2H-WSe₂ | DFT (LDA) | elastic constant C33 77.85 GPa | elastic constant C44 26.96 GPa | Poisson's ratio (Hill average) 0.197 [measured: WSe2 (2H, P63/mmc): C33 = 52.1 GPa (few layers, 300 K, Raman spectroscopy with linear chain analysis), C44 = 18.6 GPa (few layers, 300 K, Raman spectroscopy with linear chain analysis)]
rhombohedral YLuO₃ (R32, no. 155) | DFT-PBEsol | elastic constant C33 190.3 GPa | elastic constant C44 69.99 GPa | Poisson's ratio (Hill average) 0.307 | longitudinal speed of sound in a polycrystal 5.729 km/s | transverse speed of sound in a polycrystal 3.022 km/s | elastic Debye temperature 418.6 K
tetragonal CdHgTe₂ (P4̄m2, no. 115) | DFT-r2SCAN | elastic constant C33 51.08 GPa | elastic constant C44 19.98 GPa | Poisson's ratio (Hill average) 0.345 | longitudinal speed of sound in a polycrystal 2.976 km/s | transverse speed of sound in a polycrystal 1.449 km/s | elastic Debye temperature 147.6 K
InGaAlP3 (P3m1), on the lattice of InGaAlAs3 | DFT-r2SCAN | elastic constant C33 119.2 GPa | elastic constant C44 37.22 GPa | Poisson's ratio (Hill average) 0.172 | longitudinal speed of sound in a polycrystal 5.527 km/s | transverse speed of sound in a polycrystal 3.480 km/s | elastic Debye temperature 391.7 K
B6AsSb5 (P3m1) | DFT (LDA) | elastic constant C33 267.6 GPa | elastic constant C44 83.72 GPa | Poisson's ratio (Hill average) 0.183 | Vickers hardness (empirical estimate) 13.95 GPa | longitudinal speed of sound in a polycrystal 6.237 km/s | transverse speed of sound in a polycrystal 3.886 km/s
trigonal ZrSSe (P3m1, no. 156) | rev-vdW-DF2 | elastic constant C33 40.17 GPa | elastic constant C44 11.64 GPa | Poisson's ratio (Hill average) 0.216
AlN | DFT-PBEsol | elastic constant C33 358.0 GPa | elastic constant C44 112.0 GPa | Poisson's ratio (Hill average) 0.251 | Vickers hardness (empirical estimate) 18.16 GPa | longitudinal speed of sound in a polycrystal 10.55 km/s | transverse speed of sound in a polycrystal 6.077 km/s [measured: C33 = 390 GPa, C44 = 120 GPa (wurtzite, 300 K), Poisson's ratio = 0.25 (ceramic, 298 K), Knoop hardness = 12.06 GPa (hexagonal, load 1 kgf), longitudinal speed of sound = 11350 m/s, transverse speed of sound = 6360 m/s]
hexagonal BAs (P6̄m2, no. 187) | DFT (LDA) | elastic constant C33 21.57 GPa | elastic constant C44 6.08 GPa